First-principles data

monoclinic VCuBr2F [P2/m] / HSE03 / largest spin moment on one atom: 2.107 μB
orthorhombic In2Fe3AlO9 [Cmcm] / PBE+U / largest spin moment on one atom: 4.250 μB
rhombohedral VO [R-3m], +1% uniaxial strain along [0001], other dimensions held / PBE+U / largest spin moment on one atom: 2.519 μB / energy relative to the unstrained cell: 0.578 meV/atom / uniaxial stress, positive in tension: 2.105 GPa
cubic CdCoCr4O8 [F-43m] / PBE+U / largest spin moment on one atom: 2.970 μB
monoclinic Ca2HfCrO6 [Pm] / PBE+U / largest spin moment on one atom: 2.070 μB
tetragonal Fe2CoNi [P4/mmm], at 5 GPa / PBEsol / largest spin moment on one atom: 2.691 μB
rhombohedral Fe3GaO6 [R3], -1% biaxial strain in the (0001) plane / mBJ / largest spin moment on one atom: 4.082 μB
ilmenite-type GeMnO3 [R-3] / LDA (remark: not the ground state) / largest spin moment on one atom: 4.474 μB; vs measured: ordered moment = 4.6 μB (for Mn, 4.2 K, time-of-flight neutron powder diffraction)